DFT results

crystal  space group  case  method  result  experiment
C4H4TlI3N2  P-1  +1.5% uniaxial strain along [010], other dimensions held  HSE06+D3(BJ)  computed minimum direct band gap 2.998 eV; hole effective mass (harmonic mean over directions) 2.469 m0  -
hcp argon  -  -  DD-r2SCANH  computed minimum direct band gap 14.45 eV  Ar (fcc, Fm-3m): band gap = 14.2 eV
stannous sulfide  No. 11  -  MN15-L  computed minimum direct band gap 0.997 eV  SnS (alpha-SnS, orthorhombic Pnma): smallest direct gap = 1.3 eV (single crystal, 300 K, spectroscopic ellipsometry)
C14H16N2Se6  No. 2  at 4 GPa  HISS  computed minimum direct band gap 1.758 eV  -
RbLiH2Br2Cl2  C2  -  LDA  computed minimum direct band gap 4.375 eV  -
CaAg2S2  No. 164  at 5 GPa  GW (G₀W₀@HSE06)  computed minimum direct band gap 2.210 eV; optical transition energy (median) 6.817 eV  -
C4HN5  No. 14  biaxial ε_∥ = +2.4%, (010) plane  LDA  computed minimum direct band gap 4.001 eV  -
Cu2HgAl2S5  No. 8  -  PBEsol  computed minimum direct band gap 0.492 eV  -
BaSrCa2Bi2O  No. 107  -  HSE06  computed minimum direct band gap 1.210 eV  -
C14H12O8S4  No. 2  uniaxial strain ∥ [100]: +3.6%  M06-2X  computed minimum direct band gap 4.103 eV  -
C7H9NO2S  P1  +1.5% biaxial strain in the (100) plane, other dimensions held  r2SCAN+D3(BJ)  computed minimum direct band gap 4.400 eV  -
cubic CsPbCl3  Pm-3m  -  r2SCAN  computed minimum direct band gap 2.461 eV  -
NaBi2S3F  No. 11  -  B3PW91  computed minimum direct band gap 2.926 eV; optical transition energy (median) 5.138 eV  -
Swarts reagent  No. 194  -  HSE06  computed minimum direct band gap 5.551 eV; optical transition energy (median) 8.193 eV  -
Y2ScInO6  No. 148  -  B1WC  computed minimum direct band gap 5.794 eV; optical transition energy (median) 9.723 eV  -
ZnAl2O4 spinel  Fd-3m  -1% uniaxial strain along [110]  r2SCAN  computed minimum direct band gap 4.767 eV  -
stannic selenide  No. 14  -  r2SCAN+D3(BJ)  computed minimum direct band gap 1.743 eV  SnSe2 (CdI2 type (C6), P-3m1): smallest direct gap = 1.62 eV (direct transition, optical absorption)
Hf4ZrSnN8  No. 38  uniaxial strain ∥ [010]: -1.2%  MS2  computed minimum direct band gap 0.631 eV  -
Sn4Se3SC4N4F4  No. 6  biaxial ε_∥ = -0.75%, (001) plane  evGW0@r2SCAN  computed minimum direct band gap 4.603 eV  -
Li5HCl4  No. 139  -  HSE03  computed minimum direct band gap 5.644 eV  -
Ba2ScTaO6  No. 123  -  PBE0  computed minimum direct band gap 3.268 eV  Ba2ScTaO6 (Fm-3m): band gap = 4.66 eV (powder, diffuse reflectance)
BaZn2As2  No. 164  biaxial ε_∥ = -1%, (0001) plane  LDA  computed minimum direct band gap 0.501 eV  -
TlInB2O6  No. 148  biaxial ε_∥ = -3%, (11-20) plane  r2SCAN  computed minimum direct band gap 2.926 eV  -
ZrSiSe4  No. 141  -  HSE06  computed minimum direct band gap 1.866 eV; G_H 35.09 GPa; polycrystalline Young's modulus (Hill) 90.63 GPa; elastic stiffness coefficient c11 116.5 GPa; elastic stiffness coefficient c12 25.35 GPa; elastic stiffness coefficient c13 50.21 GPa  -